Simulation summary

1. Ca2ZrTiO4S2 (I4mm): DFT (LDA) computed band gap 2.16 eV
2. SrCdP (P-6m2, hexagonal), on the lattice of SrInP: DFT-PBE computed band gap 0.00 eV
3. LaYO3 (P3m1, trigonal), -2.4% biaxial strain in the (11-20) plane: CHGNet 0.3.0+D3(BJ) (machine-learned potential) energy relative to the unstrained cell 6.674 meV/atom, mean in-plane stress, positive in tension -3.010 GPa
4. CoNi2Cu2 (R3m): DFT-PBEsol magnetic moment 0.44 μB/atom
5. Hf3Zr3AlGe (R-3, rhombohedral): SevenNet-l3i5 (machine-learned potential) shear modulus (Hill average) 37.90 GPa, Young's modulus (Hill average) 101.8 GPa, elastic constant C11 153.8 GPa, elastic constant C12 77.66 GPa, elastic constant C13 89.69 GPa, elastic constant C33 146.8 GPa
6. hcp Fe: DFT-r2SCAN (remark: doubtful) elastic constant C13 164.9 GPa, elastic constant C33 658.0 GPa, elastic constant C44 181.7 GPa, Poisson's ratio (Hill average) 0.244, longitudinal speed of sound in a polycrystal 7.880 km/s, transverse speed of sound in a polycrystal 4.585 km/s [measured: Fe (Im-3m): longitudinal speed of sound = 5957 m/s, or 5.957 km/s (293 K, soft iron), transverse speed of sound = 3.2 km/s (isotropic average); Fe (α, Im-3m): Poisson's ratio = 0.28 (293 K)]
7. antifluorite Mg2Ge: DFT-PBEsol longitudinal speed of sound in a polycrystal 5.937 km/s, transverse speed of sound in a polycrystal 3.698 km/s, elastic Debye temperature 436.2 K [measured: Debye temperature = 488 K (calorimetric, specific heat)]
8. Sb4N3F3 (C2/m, monoclinic): DFT-PBEsol computed smallest direct gap 0.286 eV
9. ordered Sn0.5Si0.5O2 (Pmma, orthorhombic), on the lattice of GeSiO4: DFT-r2SCAN (remark: doubtful) hole mass (harmonic mean over directions) 1.218 m_e
10. NiAg2 (I4/mmm, tetragonal): EAM (force field) lowest optical phonon at the zone centre (negative if imaginary) 98.17 cm⁻¹
11. ordered Hf0.25Zr0.75O2 (Amm2, orthorhombic), -2% biaxial strain in the (001) plane: DFT-PBEsol computed band gap 4.17 eV
12. Ti3Nb3Al2C4 (P-3m1, trigonal), -1.5% biaxial strain in the (10-10) plane: DFT-PBE density of states within about 0.4 eV of the Fermi level 0.316 states/eV per atom, energy relative to the unstrained cell 8.027 meV/atom, mean in-plane stress, positive in tension -6.215 GPa
13. In2AlGaO6 (Cm, monoclinic), +4.5% biaxial strain in the (100) plane: DFT-PBEsol longest distance from Ga to its first shell of neighbours 1.922 Å
14. Mg2SnSiAs4 (I-4, tetragonal): SevenNet-0 (machine-learned potential) (remark: without LO-TO splitting) highest zone-center phonon 330 cm-1
15. ZrTaCoSi2 (I-4m2, tetragonal): PET-OMat-S (machine-learned potential) formation energy -0.48 eV/atom
16. SrCaSn2O6 (I-42m, tetragonal): MACE-MPA-0 (machine-learned potential) formation energy -2.36 eV/atom